Simulation summary

formula	symmetry	system	expt.	method	heat of formation [eV per atom]
Hf₅PbSnB₈	No. 187	-	-	r2SCAN	-0.9
YIrZn	Cmcm	-	-	r2SCAN	-0.7
Fe3O4	R-3m	-	Fe3O4 (magnetite, Fd-3m): formation enthalpy = -1118 kJ/mol (298 K)	r2SCAN+U+rVV10	-1.6
MoRuB₈	No. 51	-	-	r2SCAN	-0.2
K₄Bi₃SbO₁₂	No. 148	-	-	r2SCAN	-1.4
Cs₃CuMoSeS₄	No. 11	-	-	r2SCAN+rVV10	-1.0
CaFe₂As₂	No. 139	-	-	r2SCAN	-0.6
MoAs₂₃Te₁₂Se₂₄	No. 1	-	-	r2SCAN+rVV10	-0.1
Zr₄Hg₂C₃	No. 164	-	-	r2SCAN	-0.8
La₁₃Nd₆O₂₈	No. 164	-	-	r2SCAN	-3.6
Hf₉PdZn₃Pb	No. 63	-	-	r2SCAN	-0.2
Ti3C2N	P-3m1	-	-	r2SCAN	-1.3
ZrRu₃Al₂	No. 164	-	-	SCAN	-0.8
BiAl(BO₃)₂	No. 5	-	-	r2SCAN+rVV10	-2.5
K2Ni4CuSn3	I4/mmm	-	-	r2SCAN+rVV10	-0.1
Cs2Hg3Te4	Ibam	-	-	r2SCAN+rVV10	-0.6
Sc₂Hf₄Ta₂C₇O	No. 166	without spin polarization	-	r2SCAN	-1.3
orthorhombic ZnGeN₂	-	-	-	HSE06	-0.3
Pb₂Ta₂O₇	No. 5	-	-	r2SCAN+rVV10	-2.5
Ag₃In₂(PO₄)₃	No. 230	-	-	HSE06	-1.7
CsNO3	Pa-3	-	CsNO3 (P31): formation enthalpy = -506.1 kJ/mol (298.15 K, National Bureau of Standards evaluation of thermochemical measurements)	r2SCAN	-1.0
Nb2Si	Pnma	-	-	r2SCAN	-0.6
CsTh₂Te₃	No. 194	-	-	r2SCAN	-1.3
TaMn₄Cu₂₇	No. 160	-	-	r2SCAN	0.1
ordered Hf₂.₅Zr₀.₅N₂	No. 47	-	-	r2SCAN	-1.6
ZrPt₂Sn₃	No. 224	-	-	r2SCAN+rVV10	-0.7
CsTa68S8	P4/mmm	-	-	PBEsol	-0.2
Ru8Os8Si16H	I4mm	no spin	-	r2SCAN	-0.4
W₂Ir₂C	No. 194	-	-	r2SCAN	-0.2
ScTiSb	No. 129	-	-	r2SCAN+rVV10	-0.8
RbCa₂AsI₂	No. 164	-	-	r2SCAN+rVV10	-1.6
VCr₄	No. 87	-	-	r2SCAN	0.0